Simulation summary

crystal; symmetry; case; observed; functional; remark; average volume per atom [A^3/atom]
SSb4Se3Te2; R3m; -1% equibiaxial strain in (0001); -; HSE06+D3; -; 27.9
GaMn4N2Zn; P-6m2; -; -; r²SCAN; -; 11.3
Al2MgO6Pb; P-3m1; -; -; r2SCAN+D3(BJ); -; 11.3
Nb5Si3Ti; R3; -; -; PET-OMat-S (machine-learned potential); -; 17.7
CoInS2; P6_3/mmc; -; -; r²SCAN; -; 18.5
stannite Cu2GeSe4Zn; -; +2.25% equibiaxial strain in (110); unstrained Cu2GeSe4Zn (I-42m): volume = 21.73 Å³/atom (diffraction); PBE0-1/3; -; 22.6
F6Mg2Sr; C2/m; -; -; SevenNet-0 (machine-learned potential); -; 14.7
HgIn4Te3; Cmmm; -; -; GGA-PBEsol; -; 28.8
Co2RuSi4; R-3m; -; -; HSE06; -; 12.8
Cd3STe3Zn; R3m; -; -; Stillinger-Weber (force field); -; 30.1
P4ScZr; P6/mmm; -; -; r²SCAN; -; 16.5
HgGaCl4; P-1; -2.4% uniaxial strain along [100]; -; CHGNet 0.3.0+D3(BJ) (machine-learned potential); -; 26.9
Ga2PtSnSr; I4mm; at 10 GPa; -; SevenNet-l3i5 (machine-learned potential); -; 20.5
CdMnSe2; R3m; -; -; SevenNet-0+D3(BJ) (machine-learned potential); not the ground state; 26.8
O5Pr2S2Zr2; I4/mmm; -; -; GGA-PBEsol; -; 17.0
Al3Nb2Ni; P6_3/mmc; +2.4% equibiaxial strain in (10-10); -; r²SCAN; -; 15.3
Br2Cl4CsNbRb; I-4m2; +1.5% [001] uniaxial strain; -; GGA-PBEsol; -; 30.1
Pd4AuNiSn4; Pm; -; -; HSE06; -; 18.6
C6H4BCl3N2Te; C2/m; -; -; HSE06+D3(BJ); -; 14.6
As3N5; C2/c; -; -; PET-OMAD-S+D3(BJ) (machine-learned potential); -; 15.3
GaO3Sc; R-3c; -; -; GGA-PBEsol; -; 10.3
Ca6O2SiSn; Fm-3m; -; -; r²SCAN; -; 21.7
RbIn2TlSe4; P-6m2; -; -; GGA-PBEsol; -; 27.2
CrHfN3Nb; C2/m; -; -; PET-OMat-S (machine-learned potential); not the ground state; 10.7
Hf3N5Ta2; C2/m; +3.6% equibiaxial strain in (001); -; PET-MAD-S 1.6 (machine-learned potential); -; 11.8
BiLuO4; P2/c; -; -; SevenNet-l3i5 (machine-learned potential); doubtful; 12.9
BiCu; Pmma; -1% equibiaxial strain in (001); -; rev-vdW-DF2; -; 21.6
GdHO; R-3m; -; -; r²SCAN; -; 13.3
Sc2Sn3; Immm; -; -; r²SCAN; -; 24.5
GeHgSe4Sr; Ama2; at 2 GPa; GeHgSe4Sr (Ama2) at ambient pressure: volume = 27.61 Å³/atom (293 K, diffraction); r²SCAN; -; 27.0
C4H12F4O2Se2Sn2; P-1; at 0.5 GPa; -; r2SCAN+D3(BJ)-ATM; -; 11.5
C6H8N2O2; P2_1/c; at 4.5 GPa; C6H8N2O2 (P21/c) at ambient pressure: volume = 9.31 Å³/atom (293 K, diffraction); rVV10; -; 7.2